Calculated properties

We ran r²SCAN on YZr3C2O2 [R-3m] and found that its modulus of rigidity is 123 GPa and its E-modulus is 304 GPa.

When PrVO4 [I41/amd] is calculated with HSE06, the theoretical density is 4.79 g cm⁻³ and the E_hull (compound itself excluded from the hull) is -270 meV per atom. When it is measured, the density is 4820 kg/m³.

We ran r2SCAN+rVV10 on MoTe [Pnma] and found that its net magnetization is 0.0 μB/atom.

We ran r2SCAN+rVV10 on InTaS4 [P1] and found that its formation energy is -0.9 eV atom⁻¹.

We ran r2SCAN+U on Ac4NiMn3O12 [C2/m] and found that its V/N is 12 Å3/atom.

We ran r²SCAN on CuFeVO5 [C2/c] and found that its V/N is 12 Å3/atom.

When Ru2P [Fm-3m] is calculated with r²SCAN, the V/N is 14 Å3/atom. Measurements on Ru2P (Pnma) find a volume of 13.09 Å³/atom (diffraction).

We ran r²SCAN on Mg3Si4(BF4)6F16 [P-3] and found that its formation energy is -3.3 eV atom⁻¹.

We ran r²SCAN on NaLiCuOF2 [P21/c] and found that its theoretical density is 3.88 g cm⁻³, its E_hull (compound itself excluded from the hull) is 59 meV per atom and its cohesive energy E_c is 4.10 eV atom⁻¹.

When MnFe3In4O12 [P63/mmc] is calculated with r2SCAN+U, the theoretical density is 6.16 g cm⁻³ and the E_hull (compound itself excluded from the hull) is 7 meV per atom.

We ran r2SCAN+rVV10 on Fe2SiO3Se [Pbam] and found that its theoretical density is 4.00 g cm⁻³, its E_hull (compound itself excluded from the hull) is 88 meV per atom and its cohesive energy E_c is 5.45 eV atom⁻¹.

We ran HSE06 on La2CuAlO6 [R32] and found that its net magnetization is 0.0 μB/atom.

When Ag2ZnCoS3 [Pm] is calculated with r2SCAN+rVV10, the formation energy is -0.4 eV atom⁻¹.

We ran r²SCAN on ScNb3Fe8 [P3m1] and found that its theoretical density is 7.66 g cm⁻³, its E_hull (compound itself excluded from the hull) is 9 meV per atom, its cohesive energy E_c is 5.11 eV atom⁻¹ and its N(E_F) is 0.78 per eV per atom.

When AgZnInSe3 [Cm] is calculated with r2SCAN+rVV10, the formation energy is -0.6 eV atom⁻¹.

When Co2Ru5 [R-3m] is calculated with r²SCAN, the formation energy is 0.1 eV atom⁻¹.

We ran r²SCAN on AcAg3Sc2O6 (11-20) [P63/mcm] and found that its ionization potential is 4.9 eV.

We ran r2SCAN+U on Ni2SiO5 [C2] and found that its net magnetization is 0.0 μB/atom.

When NbV2Ga [P42/mmc] is calculated with r²SCAN, the formation energy is -0.2 eV atom⁻¹.

We ran r²SCAN on Ca2LaYMg2Ta2O12 [P1] and found that its V/N is 12 Å3/atom.

We ran r²SCAN on Fe5Ir7 (201) [Cmmm] and found that its surface energy is 2.2 J/m².

When YRhW3O12 [R-3] is calculated with HSE06, the calculated minimum direct band gap is 4.03 eV and the calculated band gap in the presence of spin-orbit coupling is 3.93 eV.

We ran PBEsol on Sc3HfIrPt3BiSb3 [R3m] and found that its V/N is 21 Å3/atom.

We ran r2SCAN+rVV10 on V2Se9 [C2/c] and found that its bulk modulus is 20 GPa.